First-principles data

VB<sub>2</sub>, slab cut parallel to the (10-11) plane, thickness of about 8 Å, with substitution of the outermost V by Ta by rVV10 => calculated band gap E<sub>g</sub> 0.0 eV
IrRhNi<sub>2</sub>Al<sub>4</sub> in #166 by PBEsol => calculated band gap E<sub>g</sub> 0.0 eV
Pt3Ni in I4/mmm, (100) surface, 3.8 Å film by HSE06 => calculated band gap E<sub>g</sub> 0.0 eV
Ca<sub>2</sub>Mg<sub>3</sub>Ir in #194, (10-10) surface, t<sub>film</sub> = 15.3 Å by HSE06 => calculated band gap E<sub>g</sub> 0.0 eV
Cs<sub>2</sub>CoS<sub>2</sub>F in #164 by PBEsol => calculated band gap E<sub>g</sub> 0.8 eV
DyTiGe, slab cut parallel to the (001) plane, thickness of about 8 Å, with substitution of the outermost Dy by Lu by HLE17 => calculated band gap E<sub>g</sub> 0.0 eV
1T-PtS<sub>2</sub> by DD-RSH-CAM => calculated band gap E<sub>g</sub> 0.9 eV [experiment: band gap = 0.95 eV]
GaAl4PAs4 in Imm2, (100) surface, 8.0 Å film by TASK => calculated band gap E<sub>g</sub> 2.1 eV
Zr4FeGa in P4/mcc by HSE06 => calculated band gap E<sub>g</sub> 0.0 eV
WMo<sub>2</sub>S<sub>3</sub>Te<sub>3</sub> in #8 by HISS => calculated band gap E<sub>g</sub> 1.0 eV
Ir<sub>2</sub>Ni in #139, (001) surface, t<sub>film</sub> = 5.4 Å by PBEsol+DMFT => calculated band gap E<sub>g</sub> 0.0 eV
LiAgSO<sub>4</sub> in #82, (100) surface, t<sub>film</sub> = 5.1 Å by PBEsol => calculated band gap E<sub>g</sub> 3.0 eV
Zr<sub>2</sub>TiMoSe<sub>8</sub> in #12 by LDA => calculated band gap E<sub>g</sub> 0.0 eV
Ag<sub>2</sub>SiSe<sub>3</sub> in #14, (010) surface, t<sub>film</sub> = 3.4 Å by HSE06 => calculated band gap E<sub>g</sub> 2.8 eV
CdTe in #136, (100) surface, t<sub>film</sub> = 11.9 Å by HSE12+SOC => calculated band gap E<sub>g</sub> 2.1 eV [experiment: bulk CdTe (zincblende, F-43m): band gap = 1.43 eV (298 K)]
GaTaO<sub>4</sub> in #33, (010) surface, t<sub>film</sub> = 9.3 Å by HSE06 => calculated band gap E<sub>g</sub> 4.9 eV [experiment: bulk GaTaO4 (P2/c): band gap = 4.61 eV (powder, diffuse reflectance)]
Sc<sub>4</sub>NiCu<sub>3</sub> in #123, (110) surface, t<sub>film</sub> = 4.5 Å by HSE06 => calculated band gap E<sub>g</sub> 0.0 eV
V<sub>2</sub>RhPd<sub>2</sub> in #139, (101) surface, t<sub>film</sub> = 8.0 Å by r2SCAN (remark: doubtful) => calculated band gap E<sub>g</sub> 0.0 eV
HfZrTa<sub>2</sub>Si<sub>2</sub> in #107, (100) surface, t<sub>film</sub> = 7.6 Å by r2SCAN => calculated band gap E<sub>g</sub> 0.0 eV
ordered AlAs<sub>0.25</sub>Sb<sub>0.75</sub> in #156 by r2SCAN => calculated band gap E<sub>g</sub> 0.7 eV
KCd<sub>2</sub>Zn<sub>2</sub>As<sub>3</sub> in #166 by r2SCAN+SOC => calculated band gap E<sub>g</sub> 0.2 eV
TiAg<sub>2</sub>Al in #123, (110) surface, t<sub>film</sub> = 8.4 Å by PBEsol+DMFT => calculated band gap E<sub>g</sub> 0.0 eV
ordered WS<sub>1.5</sub>Te<sub>0.5</sub> in #12, 2D slab, 2 ML by HSE06+D3(BJ) => calculated band gap E<sub>g</sub> 1.5 eV
Cu<sub>2</sub>GeSSe<sub>2</sub> in #44, (010) surface, t<sub>film</sub> = 11.5 Å by PBEsol => calculated band gap E<sub>g</sub> 0.0 eV